First-principles data

1. B19 PtMo: PBEsol cell volume per atom 14.9 A^3/atom
2. Heusler GaFeCo2: revPBE cell volume per atom 11.9 A^3/atom [measured: volume 11.80 Å³/atom (diffraction)]
3. perovskite ScGdO3: optB86b-vdW cell volume per atom 12.5 A^3/atom [measured: volume 12.47 Å³/atom (diffraction)]
4. Pd3P2S8 (No. 164): RPBE (remark: it relaxed far from the starting structure) cell volume per atom 39.8 A^3/atom [measured: volume 22.54 Å³/atom (diffraction)]
5. rhombohedral BiI3 (R-3): r2SCAN+D3 cell volume per atom 43.6 A^3/atom [measured: volume 42.23 Å³/atom (diffraction)]
6. PdAg2O2 (No. 71): HSE06+D3 cell volume per atom 13.2 A^3/atom [measured: volume 13.56 Å³/atom (diffraction)]
7. euclase (BeAlSiO5H): rVV10 cell volume per atom 8.9 A^3/atom [measured: volume 8.67 Å³/atom (diffraction)]
8. A15 V3Ge (Pm-3n): HSE06+D3 cell volume per atom 12.6 A^3/atom [measured: volume 13.61 Å³/atom (diffraction)]
9. Tl2Te3 (No. 9): r2SCAN+rVV10 cell volume per atom 34.9 A^3/atom [measured: volume 32.91 Å³/atom (diffraction)]
10. CsCl-type RhSc: LAK cell volume per atom 17.2 A^3/atom [measured: volume 16.45 Å³/atom (diffraction)]
11. orthorhombic SnSe (No. 62): AM05 cell volume per atom 26.3 A^3/atom [measured: SnSe (Fm-3m): volume 27.27 Å³/atom (diffraction)]
12. CdI2-type MnI2: PBE+U cell volume per atom 40.2 A^3/atom
13. α-Sb2Te3: vdW-DF2 cell volume per atom 38.5 A^3/atom [measured: volume 31.97 Å³/atom (302 K, diffraction)]
14. lacunar spinel Nb4GaS8: revTPSS cell volume per atom 19.2 A^3/atom [measured: volume 19.14 Å³/atom (293 K, diffraction)]
15. half-Heusler CoHfSb: LDA cell volume per atom 17.5 A^3/atom
16. B20 MnSi: BLYP cell volume per atom 12.1 A^3/atom [measured: volume 11.82 Å³/atom (diffraction)]